When Ra2InTaO6 (Fm-3m) is calculated with r2SCAN, the calculated density is 9.47 g/cm3, the formation energy with respect to competing phases is -81 meV per atom and the crystal binding energy relative to isolated atoms is 5.93 eV/atom.
When the (001) surface of Mg5RhPd5Pb (P4/mmm) is calculated with r2SCAN (remark: on (001), S nearest to Pb, H to Pd), the H2S dissociation barrier relative to the adsorbed molecule at the r2SCAN level is 0.55 eV, the H2S dissociation barrier starting from the gas-phase molecule at the r2SCAN level is 0.38 eV and the r²SCAN transition state energy for dissociative chemisorption of H2S is 0.38 eV.
We ran r2SCAN+U+rVV10 on Cu(NO3)2 (P-1) and found that its average volume per atom is 12 Å³/atom. Experimentally, Cu(NO3)2 (Pmn21) has a volume of 12.92 Å³/atom (diffraction).
We ran r2SCAN on YHfN2 (R-3m) and found that its net spin moment is 0.0 μB/atom.
We ran r2SCAN on Zr3CuS (Cmcm) and found that its calculated density is 6.39 g/cm3, its formation energy with respect to competing phases is 18 meV per atom, its crystal binding energy relative to isolated atoms is 5.59 eV/atom and its N(E_F) is 0.97 per eV per atom.
We ran r2SCAN+U on TaWO5 (C2/c) and found that its E_form is -2.6 eV/atom.
When Cs2CuNbTe4 (C2) is calculated with r2SCAN, the calculated density is 4.75 g/cm3, the formation energy with respect to competing phases is -1 meV per atom and the crystal binding energy relative to isolated atoms is 3.44 eV/atom.
We ran r2SCAN on Zr3GaO (Cmcm) and found that its E_form is -1.5 eV/atom.
When cadmium replacing indium (CdIn) in CaIn2S4 (Fddd) is calculated with the study of a defect (r2SCAN+rVV10, along one configuration coordinate), the room-temperature linewidth of the acceptor emission band is 0.52 eV and the Huang-Rhys factor of the defect is 42.9.
When Li2FeAlO4 (Pc) is calculated with r2SCAN+U, the shear modulus μ is 49 GPa and the Young modulus is 124 GPa.
When the Al5Si4C4N5 (11-20) surface (P3m1) (against: TiO2) is calculated with HSE06, as a correction to r2SCAN+rVV10, the HSE06-calculated ionization energy (IE) is 4.90 eV and the electron affinity (EA) from the HSE06 hybrid functional is 3.91 eV.
We ran r2SCAN on the (101) surface of baddeleyite-type TiO2 (P21/c) and found that its E_surf is 1.1 J m-2. In experiments on TiO2 (rutile, P42/mnm), the mean surface energy is 2.2 J/m² (calorimetry).
We ran r2SCAN on Ti4Hg4C3 (P-3m1) and found that its calculated density is 10.27 g/cm3, its crystal binding energy relative to isolated atoms is 4.55 eV/atom and its N(E_F) is 0.35 per eV per atom.
We ran r2SCAN on the (112) surface of TaW2Pd (P42/mmc) and found that its E_ad (intact H2O, r2SCAN) is -1.11 eV.
We ran r2SCAN+rVV10 on TiSnWO7 (P2_1/c) and found that its calculated minimum direct energy gap is 2.31 eV.
We ran r2SCAN on Ta2Si2C5 (P-3m1) and found that its E_form is -0.1 eV/atom.
When Cu7Al2O10 (P-1) is calculated with r2SCAN+U+rVV10 (remark: the magnetic order is undecided), the net spin moment is 0.1 μB/atom.
We ran r2SCAN on Zn2V3AsO12 (P1) and found that its calculated density is 4.48 g/cm3 and its crystal binding energy relative to isolated atoms is 5.07 eV/atom.
When Os4ZnAl6Si (P2_1) is calculated with an optimally tuned hybrid (PBE-based), the tuned fraction of short-range exact exchange is 6.8 % and the spatial spread of the Wannier orbital on which the hybrid functional is tuned is 2.58 Å².
When GaAl5Sb6 (P31m) is calculated with r2SCAN, the calculated density is 4.41 g/cm3 and the crystal binding energy relative to isolated atoms is 3.26 eV/atom.
We ran r2SCAN+rVV10 on AgTa2S4 (P63/mmc) and found that its calculated density is 7.19 g/cm3, its formation energy with respect to competing phases is 9 meV per atom, its crystal binding energy relative to isolated atoms is 5.63 eV/atom and its N(E_F) is 0.37 per eV per atom.
We ran r2SCAN on Ba3FeMo2O12 (C2/c) and found that its calculated density is 4.80 g/cm3, its formation energy with respect to competing phases is 16 meV per atom and its crystal binding energy relative to isolated atoms is 5.57 eV/atom.
We ran HSE06 on Al6Ge5 (R-3c) and found that its net spin moment is 0.0 μB/atom.
When NiCu4Al (P-6) is calculated with r2SCAN, the shear modulus μ is 61 GPa and the Young modulus is 163 GPa.